Calculated properties

Formula, Space group, System, experiment, Functional, Result
La2SeF2Cl2, "R-3m, no. 166", -, -, r2SCAN+D3(BJ), lattice constant a 4.193 Å; unit-cell parameter c 31.16 Å
Sc4CoPd2Zn, R-3m, -, -, r2SCAN, lattice constant a 4.603 Å; unit-cell parameter c 22.66 Å
wurtzite GaAs, P63mc, "Ag substituting for Ga, 1 in 18", -, r2SCAN, lattice constant a 3.990 Å; unit-cell parameter c 6.626 Å; mean distance between the dopant and its 4 nearest neighbours 2.525 Å; atomic volume change ΔΩ/Ω0 0.463 %
Ga4Te3S, "P-3m1, no. 164", -, -, r2SCAN+D3(BJ), lattice constant a 3.961 Å; unit-cell parameter c 33.14 Å
Cd2HgS2Te, "I-4m2, no. 119", -, -, HSE06, lattice constant a 4.348 Å; unit-cell parameter c 18.20 Å; theoretical density 5.956 g/cm^3; mean NN distance 2.617 Å; minimum nearest-neighbour distance 2.579 Å
Cr23C6, "Fm-3m, no. 225", "rhenium at the chromium position (ReCr) (12-fold site), on 1 of 23 sublattice sites", -, r2SCAN, lattice constant a 10.53 Å; mean distance between the dopant and its 12 nearest neighbours 2.551 Å; atomic volume change ΔΩ/Ω0 1.272 %
Be2Ge2PSbAs2, P1, -, -, r2SCAN, lattice constant a 6.685 Å; b-axis lattice constant 6.692 Å; unit-cell parameter c 7.757 Å; theoretical density 4.714 g/cm^3; mean NN distance 2.277 Å; avg. distance from Ge to its 4 NNs 2.471 Å
BaCrP2O7, "P-1, no. 2", -, "a = 5.382, b = 7.271, c = 7.589 Å (diffraction, on the paper's own axes)", HSE06, lattice constant a 5.363 Å; b-axis lattice constant 7.464 Å; unit-cell parameter c 7.595 Å; theoretical density 4.096 g/cm^3; mean NN distance 1.671 Å; avg. distance from Cr to its 4 NNs 2.047 Å